DFT results

Calculations on tetragonal ZrSeS (P-4m2) with HSE06 yield a calculated direct band gap of 0.764 eV.
Calculations on orthorhombic vanadyl trifluoride (Aem2) with LDA yield a calculated direct band gap of 3.039 eV.
With LDA, we obtain for monoclinic germanium oxide (C2/m) a calculated direct band gap of 2.091 eV. As measured, GeO2 (rutile, P42/mnm) has a band gap of 4.68 eV (10 K, optical absorption).
Calculations on chalcopyrite silver gallium telluride (+0.5% equibiaxial strain in (001)) with r²SCAN yield a calculated direct band gap of 0.705 eV. In the lab, unstrained AgGaTe2 (chalcopyrite, I-42d) shows a band gap of 1.32 eV (direct).
Calculations on rhombohedral Pb2S3 (R-3) with vdW-DF3-opt2 (remark: doubtful: the gap is so narrow that the bands may be crossed or inverted) yield a calculated direct band gap of 0.404 eV.
Calculations on tetragonal zinc(II) sulfide (P42/mnm) with PBEsol+SOC yield a calculated direct band gap of 2.214 eV. Experimentally, ZnS (zinc-blende, F-43m) has a band gap of 3.67 eV (298 K, direct, optical absorption).
Calculations on cubic methane (I-43m) (pressurized to 1.5 GPa) with rVV10 yield a calculated direct band gap of 7.876 eV.
With mBJ, we obtain for tetragonal ScB4N5 (I-4) a calculated direct band gap of 5.002 eV.
Calculations on monoclinic C21H12OSe2 (P2/c) with PBEsol+D3 (remark: doubtful: the cells may differ in a second way, such as a distortion that only some of them made, so their differences needn't come from the stated change) yield a calculated direct band gap of 1.001 eV.
With DSH, we obtain for monoclinic AlGa3S4Br4 (Cm) (with the lattice vectors of AlGa3S4I4) a calculated direct band gap of 4.964 eV.
With DD-PBE0, we obtain for cubic perovskite potassium niobium oxide a calculated direct band gap of 3.431 eV and a median optical transition energy of 6.457 eV.
Calculations on Sc2S2Se (Immm) (+3% shear strain between [001] and [100]) with HSE06 yield a calculated direct band gap of 2.615 eV, a hole effective mass mh* harmonically averaged over directions of 0.344 m₀, a ΔE vs. the undeformed cell of 2.658 meV atom⁻¹ and a stress in shear of 1.344 GPa.
With HSE06, we obtain for CsLiTeBr4Cl2 (C2) (at 4 GPa) a calculated direct band gap of 3.162 eV and a hole effective mass mh* harmonically averaged over directions of 2.735 m₀.
With PBEsol, we obtain for monoclinic KO3I (P21/m) a calculated direct band gap of 3.034 eV. In the lab, KO3I (P1) shows an optical gap of 4.02 eV (single crystal, 298 K, optical absorption edge).
Calculations on rhombohedral KInBr3 (R-3) with DD-PBE0 yield a calculated direct band gap of 3.147 eV.
Calculations on LaYLu2O6 (P4/mmm) with HSE06 yield a calculated direct band gap of 2.975 eV.
Calculations on orthorhombic RbKC2O2 (Cmcm) (+3% [010] uniaxial strain, lateral dimensions fixed) with HSE06 yield a calculated direct band gap of 3.284 eV, a ΔE vs. the undeformed cell of 3.035 meV atom⁻¹ and a longitudinal stress in uniaxial tension (+) or compression (−) of 1.943 GPa.
With vdW-DF-cx, we obtain for C10H2Cl2O2S2 (P21/c) (at 4 GPa) a calculated direct band gap of 0.390 eV.
With HSE06, we obtain for rhombohedral InGa3BP5 (R3m) a calculated direct band gap of 0.991 eV.
With PBEsol, we obtain for HgGa4As4Se (R3m) (remark: doubtful: the gap is so narrow that the bands may be crossed or inverted) a calculated direct band gap of 0.047 eV.
Calculations on triclinic C4H12Br6O4Ta2 (P-1) (-4.5% biaxial strain in (001), no Poisson relaxation) with r²SCAN+D3(BJ) yield a calculated direct band gap of 2.834 eV.
Calculations on monoclinic AuAgS4 (P2/c) (+1% equibiaxial strain in (001)) with HSE06 yield a calculated direct band gap of 1.714 eV, a ΔE vs. the undeformed cell of 0.659 meV atom⁻¹ and a mean in-plane stress σ∥ (positive = tensile) of 0.578 GPa.
With GW (G0W0@PBE), we obtain for tetragonal PbCd4Se5 (I-4) a calculated direct band gap of 2.536 eV.
Calculations on monoclinic silicon dioxide (Cc) (+1.5% shear, axes [010] and [001]) with HSE06 yield a calculated direct band gap of 7.418 eV, a ΔE vs. the undeformed cell of 0.323 meV atom⁻¹ and a stress in shear of 0.400 GPa. Measurements on unstrained SiO2 (P42/mnm) find an optical gap of 8.75 eV (single crystal, 290 K, optical absorption threshold).
With DSH, we obtain for C4H11NO2Se (Pmn21) (on the lattice of C4H11NO2S) a calculated direct band gap of 8.195 eV.
With N12, we obtain for monoclinic BaCF (C2/m) (+3% shear, axes [100] and [010]) a calculated direct band gap of 3.626 eV.
Calculations on orthorhombic sulfur(IV) oxide (Aea2) (pressurized to 0.5 GPa) with HSE06+D3 yield a calculated direct band gap of 5.125 eV and a hole effective mass mh* harmonically averaged over directions of 1.871 m₀.
With PBEsol+D3(BJ), we obtain for B6As5Sb (Pm) (-3% biaxial strain in the (100) plane, other dimensions held) a calculated direct band gap of 0.853 eV.
Calculations on triclinic C12H14N4O6Zn (P-1) with rVV10 yield a calculated direct band gap of 2.457 eV.
Calculations on monoclinic Cu2SiS3 (+1.8% shear, axes [100] and [010]) with HSE06 yield a calculated direct band gap of 2.514 eV, a hole effective mass mh* harmonically averaged over directions of 0.762 m₀, a ΔE vs. the undeformed cell of 0.690 meV atom⁻¹ and a stress in shear of 0.694 GPa. Measurements on unstrained Cu2SiS3 (Cc) find a band gap of 2.56 eV (powder).
Calculations on tetragonal RbKCdO2 (I4mm) (+3% equibiaxial strain in (001)) with r²SCAN yield a calculated direct band gap of 2.008 eV.
Calculations on LiCaBi (P63/mmc) with MGGAC yield a calculated direct band gap of 1.259 eV.